DFT results

Experiment gives LiYF4 (I41/a) a band gap of 10.3 eV (scheelite, single crystal). When scheelite YLF is calculated with HSE06, the calculated least direct gap is 10.34 eV. We ran r2SCAN+rVV10 on trigonal La$_2$CCl$_2$ in P$\bar{3}$m1, no. 164 and found that its calculated band gap is 0.65 eV. We ran r²SCAN on monoclinic MnPtC$_3$N$_3$ in C2/m, no. 12 and found that its volume is 15.3 Å³ per atom. When PbMnCl6 in R-3m is calculated with r2SCAN+rVV10, the formation energy is -1.23 eV per atom. When orthorhombic hafnium tin sulfide HfSnS$_3$ in Pnma, no. 62 is calculated with r²SCAN, the magnetic moment is 0.00 μB per atom. When rhombohedral lithium manganese fluoride LiMnF$_3$ in R32, no. 155 is calculated with r²SCAN, the formation energy is -2.96 eV per atom. We ran r²SCAN on Ba(NH2)2 in C2/m and found that its calculated band gap is 2.86 eV. When monoclinic manganese iridium silicide MnIr$_3$Si$_2$ in P2$_1$/m, no. 11 is calculated with r²SCAN, the density is 13.84 g/cm³, the energy above competing phases is 47 meV/atom, the cohesive energy is 6.27 eV/atom and the states at Fermi level is 0.41 per eV per atom. When trigonal TaTe$_2$ (tantalum ditelluride) in P$\bar{3}$m1, no. 164 is calculated with r2SCAN+D4, the magnetic moment is 0.00 μB per atom. In experiments on Pt2V (Immm), the formation enthalpy is -111.6 kJ/mol (direct synthesis calorimetry at 1473 K). We ran r²SCAN on MoPt2-type Pt$_2$V and found that its formation energy is -0.61 eV per atom. When monoclinic Fe$_3$MgB$_8$O$_{16}$ in C2, no. 5 is calculated with r2SCAN+U (remark: the magnetic order is undecided), the largest atomic moment is 3.47 μB, the magnetisation is 0.21 T and the lead of parallel spins over the best other order is -4 meV per magnetic atom. When tetragonal Sm$_2$Rh$_2$Sn intermetallic in P4/mbm, no. 127 is calculated with r²SCAN (remark: 4f levels left out), the calculated band gap is 0.00 eV. We ran r2SCAN with spin-orbit coupling on half-Heusler NiScSb in F$\bar{4}$3m, no. 216 and found that its overall share of the conduction edge's spins on one axis in r2SCAN is 33 % and its valley splitting of the valence edge in r2SCAN is 0.000 meV. When KRe3O2N4 in Amm2 is calculated with r²SCAN, the volume is 14.3 Å³ per atom. We ran r²SCAN on rhombohedral magnesium beryllium phosphide MgBe$_5$P$_4$ in R3m, no. 160 and found that its calculated band gap is 0.34 eV. When tetragonal calcium rhenium ruthenium boride CaRe$_2$Ru$_2$B$_4$ in P$\bar{4}$, no. 81 is calculated with GGA-PBE, the shear modulus is 90 GPa and the Young's modulus is 238 GPa. We ran r2SCAN+D4 on orthorhombic S$_8$O (octasulfur monoxide) in Cmc2$_1$, no. 36 and found that its calculated least direct gap is 2.48 eV. When rhombohedral strontium platinum oxide Sr$_2$PtO in R$\bar{3}$m, no. 166 is calculated with HSE06, the calculated band gap is 0.65 eV. When half-Heusler SnPtMn in F$\bar{4}$3m, no. 216 is calculated with r²SCAN, the density is 10.25 g/cm³, the cohesive energy is 4.61 eV/atom and the states at Fermi level is 0.56 per eV per atom. We ran PBEsol with Hubbard-I f levels on rhombohedral Tl3PrTe4 in R-3m, #166 and found that its calculated gap in the Hubbard-I limit, where it is zero or a 4f level sets it is 0.0 eV. When orthorhombic VZnSiO$_4$ in Imma, no. 74 is calculated with r2SCAN+U, the magnetic moment is 0.00 μB per atom. We ran PET-MAD corrected by r2SCAN on orthorhombic BeSiO$_3$ in Aem2, no. 39 (temperature: 1200) and found that its mean linear thermal expansion from 300 K to 1200 K in dynamics under a potential corrected by DFT is 9.6 10⁻⁶/K, its largest less least expansion among the cell's axes, from 300 K to 1200 K, in dynamics under a potential corrected by DFT is 12.0 10⁻⁶/K and its size of the mean linear thermal expansion from 300 to 1200 K is 9.6 10⁻⁶/K. We ran r²SCAN on zircon-type scandium vanadate (element: Li) and found that its mean binding energy of Li in the voids is 1.88 eV per atom, its mean voltage on filling with Li is 1.88 V, its swelling on filling with Li is 2.2 %, its Li atoms taken up per formula unit is 2 and its energy above rivals once filled with Li is 93 meV per atom. When tetragonal zinc beryllium sulfide ZnBe$_4$S$_5$ in I$\bar{4}$m2, no. 119 is calculated with HSE06, the volume is 15.3 Å³ per atom.